Simulation summary

rVV10 gives Ge2Y2Te5 (P-3m1) (remark: without LO-TO splitting) a top optical phonon of 181 cm⁻¹. DFT-PBEsol predicts that Cs2Pt3S2Se2 (Fmm2) ([100] axis strained uniaxially by -3%) (remark: without LO-TO splitting) has a top optical phonon of 348 cm⁻¹. r2SCAN+D3(BJ) predicts that Cd2LiGe (F-43m) has a volume of 18.9 Å³ per atom. PBEsol+SOC gives Pb2SnTiO6 (Fm-3m) (at 3 GPa) a volume of 12.5 Å³ per atom. DFT-PBE predicts that Pd3Au (Pm-3m) (on the lattice of Ag3Au) has a mean distance to the nearest neighbour of 2.930 Å and a mean distance from the Pd site to its 12 nearest neighbours of 2.930 Å. SCAN predicts that Ag2CuSn (P3m1) has a volume of 17.8 Å³ per atom. DFT-PBEsol predicts that Sc2GeSiO7 (Cm) ((001)-plane biaxial strain: -3%) has a mean in-plane stress, positive in tension of -6.072 GPa. DFT-PBEsol gives K2TaNbO6 (Pm) (+4.5% axial strain along [001] at fixed cross-section) a mean distance to the nearest neighbour of 2.092 Å, a shortest distance from O to its first shell of neighbours of 1.858 Å and a longest distance from O to its first shell of neighbours of 2.322 Å. DFT-PBEsol predicts that W2MoN3 (P-6m2) ((0001)-plane biaxial strain: -2%) has a strain normal to the (0001) plane of 1.387 %. TPSS predicts that TiMoSi (P3m1) has a volume of 15.7 Å³ per atom. DFT-PBE gives TiWO5 (I4mm) an energy of formation of -2.45 eV per atom. DFT (LDA) predicts that ordered SnSe0.5Te0.5 (Amm2) (remark: doubtful) has a calculated smallest direct gap of 0.504 eV. PW91 gives In3PAsSb (Pm) a calculated band gap of 0.00 eV. revPBE+D3(BJ) gives Ca3BaO (Pm-3m) an energy of formation of -0.84 eV per atom. DFT-PBE gives HfO2 (P42/nmc) (remark: doubtful) a mean distance to the nearest neighbour of 2.064 Å and a mean distance from the Hf site to its 4 nearest neighbours of 2.064 Å. GLLB-SC gives tin diselenide (SnSe2) (P-3m1) (in the SnS2 lattice) a calculated smallest direct gap of 1.560 eV. When unstrained SnSe2 (CdI2 type (C6), P-3m1) is measured, the smallest direct gap is 1.62 eV (direct transition, optical absorption). DFT-r2SCAN gives SrCaTi2O6 (I-42m) ((001)-plane biaxial strain: -3.6%, cell clamped out of plane) (remark: doubtful) a mean electron mass of 0.91 electron masses. DFT-PBEsol predicts that WCoSi (Amm2) ([010] axis strained uniaxially by +0.8%) has a density of states within about 0.4 eV of the Fermi level of 0.606 states/eV per atom. rev-vdW-DF2 gives TaSbBr (R3m) (1 GPa) a density of states within about 0.2 eV of the Fermi level of 0.636 states/eV per atom. DFT-PBE gives Pb2FeI6 (Fm-3m) (remark: doubtful) a density of states within about 0.2 eV of the Fermi level of 0.353 states/eV per atom. DFT-PBEsol predicts that RbInClBr (P4mm) has a density of 4.421 g/cm³, a mean distance to the nearest neighbour of 3.320 Å, a lattice constant a of 3.893 Å, a lattice constant c of 7.825 Å and a mean distance from the Rb site to its 14 nearest neighbours of 3.617 Å. DFT-PBEsol gives Ti2AgCu (P4mm) a density of states within about 0.2 eV of the Fermi level of 0.583 states/eV per atom and a mean Fermi velocity of 3.719 10⁵ m/s. r2SCAN+D3(BJ) gives Sn5MgO6 (P4mm) a volume of 17.3 Å³ per atom. rSCAN gives ZrSiC2 (R3m) ([0001] axis strained uniaxially by +1.6%) a mean electron mass of 0.51 electron masses. DFT-PBE gives Ca2SrTi3O9 (Amm2) (-4.5% uniaxial strain along [100]) a mean electron mass of 0.73 electron masses. rSCAN predicts that hexagonal tungsten(VI) oxide (P6/mmm) has a calculated band gap of 0.90 eV. As measured, WO3 (hexagonal, P6/mmm) has an optical gap of 3.17 eV (nanostructure, hydrothermal nanosheet film grown with 20% ethanol, UV-Vis Tauc plot). MACE-MPA-0 (machine-learned potential) gives CrTiN2 (P4/mmm) an elastic constant C44 of 67.50 GPa, a Poisson's ratio (Hill average) of 0.318, a longitudinal speed of sound in a polycrystal of 7.356 km/s, a transverse speed of sound in a polycrystal of 3.803 km/s and an elastic Debye temperature of 613.5 K. DFT-PBE predicts that wurtzite-derived zinc silicon nitride has a volume of 10.6 Å³ per atom. DFT (LDA) gives α-tungsten disilicide a volume of 13.2 Å³ per atom. In experiments on it, the volume is 13.48 Å³/atom (diffraction). DFT-PBE predicts that ZrNb2C3 (P-3m1) has a density of states within about 0.2 eV of the Fermi level of 0.307 states/eV per atom. PW91 gives rock-salt scandium monosulfide a volume of 17.8 Å³ per atom. When it is measured, the volume is 17.23 Å³/atom (diffraction). DFT-PBE predicts that Co3Au (Pm-3m) has a net moment of 1.29 μB per atom.